First-principles data

compound	space group	case	method	result	expt.
Au2ZnSiS4	Pmn2_1	-	HSE06	calculated minimum direct energy gap 2.578 eV	-
CaB2HfO6	R-3c	(0001) biaxial strain, ε = -3.6%	r²SCAN	total energy per atom referenced to zero strain 24.83 meV/atom; avg. in-plane stress (+ = tension) -9.931 GPa	-
Cs2Sr2PBi	P4mm	(100) biaxial strain, ε = +1.5%	mBJ	calculated minimum direct energy gap 1.804 eV	-
Ag2O3 (disilver trioxide)	Fdd2	under uniaxial strain of +1.5% in the [001] direction	HSE06	cell length a 10.40 Å; b-axis lattice constant 12.69 Å; lattice parameter c 3.876 Å; ρ 6.851 g/cc; average distance from each atom to its closest neighbor 1.958 Å; smallest first-neighbour distance of silver 1.936 Å	Ag2O3 (Fdd2): a = 10.49, b = 12.869, c = 3.664 Å (diffraction, on the paper's own axes); unstrained Ag2O3 (Fdd2): density = 7.084 g/cm³